Calculated properties

According to PBE, delafossite CuAlO2 [R-3m] has a static dielectric constant of 9.6. As measured, CuAlO2 (R-3m) has a static permittivity of 5.5 (single crystal, along c, polarized infrared reflectance).

At the PBEsol level, rhombohedral AlF3 ((0001)-plane biaxial strain: +1%) shows a static dielectric constant of 4.8. In experiments on unstrained AlF3 (R-3c), the static permittivity is 6.